{"compound": "WMo", "space_group": "Cmmm", "method": "PBEsol", "lattice constant a [Å]": 3.144, "lattice constant b [Å]": 4.444, "lattice constant c [Å]": 4.441, "density [g/cm³]": 14.98, "mean distance to the nearest neighbour [Å]": 2.720}
{"compound": "CdZnS2", "space_group": "P-4m2", "method": "r²SCAN", "lattice constant a [Å]": 3.956, "lattice constant c [Å]": 5.710, "density [g/cm³]": 4.494, "mean distance to the nearest neighbour [Å]": 2.398}
{"compound": "δ-AuSn", "method": "PBEsol", "lattice constant a [Å]": 4.336, "lattice constant c [Å]": 5.540, "density [g/cm³]": 11.62, "mean distance to the nearest neighbour [Å]": 2.816, "lab value": "a = 4.323, c = 5.523 Å (NiAs (B8) type, powder, X-ray diffraction), density 11.833 g/cm³ (287.8 K, specific gravity of alloy at this composition)"}
{"compound": "InAlSb2", "space_group": "P-4m2", "method": "PBEsol", "lattice constant a [Å]": 4.487, "lattice constant c [Å]": 6.323, "density [g/cm³]": 5.026, "mean distance to the nearest neighbour [Å]": 2.716, "shortest distance from In to its first shell of neighbours [Å]": 2.805, "longest distance from In to its first shell of neighbours [Å]": 2.805}
{"compound": "Ba2InTaO6", "space_group": "Fm-3m", "method": "r²SCAN", "lattice constant a [Å]": 8.314, "density [g/cm³]": 7.702, "mean distance to the nearest neighbour [Å]": 2.199, "lab value": "a = 8.296 Å"}
{"compound": "D022 TaAl3", "system": "P = 6 GPa", "method": "PBEsol", "lattice constant a [Å]": 3.779, "lattice constant c [Å]": 8.385, "density [g/cm³]": 7.262, "mean distance to the nearest neighbour [Å]": 2.672, "shortest distance from Al to its first shell of neighbours [Å]": 2.672, "longest distance from Al to its first shell of neighbours [Å]": 2.822, "lab value": "TaAl3 (I4/mmm) at ambient pressure: density 7.02 g/cm³ (298 K); TaAl3 (TiAl3 type (DO22), I4/mmm) at ambient pressure: a = 3.85 Å"}
{"compound": "RbO3Br", "space_group": "R3m", "system": "biaxially strained by -1% in the (0001) plane", "method": "r²SCAN", "lattice constant a [Å]": 6.134, "lattice constant c [Å]": 8.146, "density [g/cm³]": 4.005, "shortest distance from Rb to its first shell of neighbours [Å]": 3.040, "longest distance from Rb to its first shell of neighbours [Å]": 3.109, "lab value": "unstrained RbO3Br (R3m): a = 6.218, c = 8.099 Å"}
{"compound": "rock-salt SrS", "space_group": "Fm-3m", "system": "biaxially strained by +1.5% in the (111) plane", "method": "PBEsol", "lattice constant a [Å]": 6.004, "density [g/cm³]": 3.675, "mean distance to the nearest neighbour [Å]": 3.002, "shortest distance from S to its first shell of neighbours [Å]": 3.002, "longest distance from S to its first shell of neighbours [Å]": 3.002, "strain normal to the (111) plane [%]": -1.229, "lab value": "unstrained SrS (Fm-3m): a = 6.02 Å; unstrained SrS (cubic, Fm-3m): density 3.7 g/cm³ (288 K)"}
{"compound": "ScGaN2", "space_group": "P3m1", "system": "biaxially strained by -1.5% in the (0001) plane", "method": "PBEsol", "lattice constant a [Å]": 3.308, "lattice constant c [Å]": 5.312, "density [g/cm³]": 4.707, "mean distance to the nearest neighbour [Å]": 1.976, "shortest distance from Ga to its first shell of neighbours [Å]": 1.945, "longest distance from Ga to its first shell of neighbours [Å]": 1.994}
{"compound": "B2 TiRu", "space_group": "Pm-3m", "method": "PBEsol", "lattice constant a [Å]": 3.046, "density [g/cm³]": 8.751, "mean distance to the nearest neighbour [Å]": 2.638, "lab value": "a = 3.067 Å (B2)"}
{"compound": "wurtzite AlN", "method": "PBEsol", "lattice constant a [Å]": 3.115, "lattice constant c [Å]": 4.989, "density [g/cm³]": 3.248, "mean distance to the nearest neighbour [Å]": 1.893, "lab value": "a = 3.11, c = 4.979 Å (hexagonal), density 3230 kg/m³ (wurtzite, 300 K)"}
{"compound": "H2CdO2", "space_group": "P-3m1", "system": "+2% biaxial strain in the (0001) plane", "method": "PBE+D3(BJ)", "lattice constant a [Å]": 3.612, "lattice constant c [Å]": 4.497, "density [g/cm³]": 4.785, "mean distance to the nearest neighbour [Å]": 1.244, "strain normal to the (0001) plane [%]": -1.704, "lab value": "unstrained H2CdO2 (P-3m1): a = 3.475, c = 4.67 Å; unstrained H2CdO2 (hexagonal, P-3m1): density 4.79 g/cm³"}
{"compound": "zinc-blende AlP", "method": "PBEsol", "lattice constant a [Å]": 5.476, "density [g/cm³]": 2.344, "mean distance to the nearest neighbour [Å]": 2.371, "mean distance from P to its 4 nearest neighbours [Å]": 2.371, "lab value": "a = 5.45 Å (zincblende, 298 K), density 2.4 g/cm³ (cubic, 300 K)"}
{"compound": "Ca2PI", "space_group": "R-3m", "system": "P = 4 GPa", "method": "PBEsol", "lattice constant a [Å]": 4.135, "lattice constant c [Å]": 21.13, "density [g/cm³]": 3.790, "mean distance to the nearest neighbour [Å]": 2.871, "shortest distance from I to its first shell of neighbours [Å]": 3.203, "longest distance from I to its first shell of neighbours [Å]": 3.203, "lab value": "Ca2PI (R-3m) at ambient pressure: a = 4.31, c = 22.19 Å (diffraction)"}
{"compound": "zinc-blende MgTe", "method": "PBEsol", "lattice constant a [Å]": 6.436, "density [g/cm³]": 3.784, "mean distance to the nearest neighbour [Å]": 2.787, "mean distance from Mg to its 4 nearest neighbours [Å]": 2.787, "lab value": "a = 6.42 Å (zincblende); MgTe (wurtzite, P63mc): density 3.85 g/cm³"}
{"compound": "GeSiC2", "space_group": "R3m", "method": "PBEsol", "lattice constant a [Å]": 3.148, "lattice constant c [Å]": 16.15, "density [g/cm³]": 4.482, "mean distance to the nearest neighbour [Å]": 1.765, "shortest distance from Ge to its first shell of neighbours [Å]": 1.967, "longest distance from Ge to its first shell of neighbours [Å]": 1.967}
{"compound": "D022 TiAl3", "method": "PBEsol", "lattice constant a [Å]": 3.816, "lattice constant c [Å]": 8.557, "density [g/cm³]": 3.434, "mean distance to the nearest neighbour [Å]": 2.698, "lab value": "a = 3.846, c = 8.607 Å, density 3.37 g/cm³ (tetragonal)"}
{"compound": "NaCl-type CaTe", "method": "PBEsol", "lattice constant a [Å]": 6.297, "density [g/cm³]": 4.460, "mean distance to the nearest neighbour [Å]": 3.149, "shortest distance from Ca to its first shell of neighbours [Å]": 3.149, "longest distance from Ca to its first shell of neighbours [Å]": 3.149, "lab value": "a = 6.35 Å (NaCl type, 298 K), density 4.33 g/cm³ (B1)"}
{"compound": "1T-PdTe2", "system": "biaxially strained by -0.8% in the (0001) plane", "method": "PBEsol", "lattice constant a [Å]": 4.009, "lattice constant c [Å]": 5.111, "density [g/cm³]": 8.442, "mean distance to the nearest neighbour [Å]": 2.691, "shortest distance from Te to its first shell of neighbours [Å]": 2.691, "longest distance from Te to its first shell of neighbours [Å]": 2.691, "lab value": "unstrained PdTe2 (CdI2 type (C6), P-3m1): a = 4.03, c = 5.12 Å; unstrained PdTe2 (CdI2 type, P-3m1): density 8.29 g/cm³ (polycrystal)"}
{"compound": "B1 ScAs", "method": "PBEsol", "lattice constant a [Å]": 5.411, "density [g/cm³]": 5.027, "mean distance to the nearest neighbour [Å]": 2.705, "shortest distance from As to its first shell of neighbours [Å]": 2.705, "longest distance from As to its first shell of neighbours [Å]": 2.705, "lab value": "a = 5.487 Å (NaCl type)"}
{"compound": "HfNi2Si2", "space_group": "Fmmm", "method": "PBEsol", "lattice constant a [Å]": 5.248, "lattice constant b [Å]": 5.251, "lattice constant c [Å]": 9.598, "density [g/cm³]": 8.841, "mean distance to the nearest neighbour [Å]": 2.365, "mean distance from Hf to its 16 nearest neighbours [Å]": 2.949}
{"compound": "fcc Al", "method": "PBEsol", "lattice constant a [Å]": 4.012, "density [g/cm³]": 2.775, "mean distance to the nearest neighbour [Å]": 2.837, "mean distance from Al to its 12 nearest neighbours [Å]": 2.837, "lab value": "a = 4.04 Å (fcc, 298 K), density 2.7 g/cm³ (cubic, 293 K)"}
{"compound": "altaite (PbTe)", "method": "PBEsol", "lattice constant a [Å]": 6.436, "density [g/cm³]": 8.341, "mean distance to the nearest neighbour [Å]": 3.218, "lab value": "a = 6.454 Å (300 K), density 8242 kg/m³, or 8.242 g/cm³ (cubic, 300 K)"}
{"compound": "half-Heusler TiPtGe", "space_group": "F-43m", "system": "P = 3 GPa", "method": "PBEsol", "lattice constant a [Å]": 5.885, "density [g/cm³]": 10.29, "mean distance to the nearest neighbour [Å]": 2.548, "shortest distance from Ge to its first shell of neighbours [Å]": 2.548, "longest distance from Ge to its first shell of neighbours [Å]": 2.548, "change in volume [%]": -1.705, "lab value": "TiPtGe (F-43m) at ambient pressure: a = 5.935 Å (powder, diffraction)"}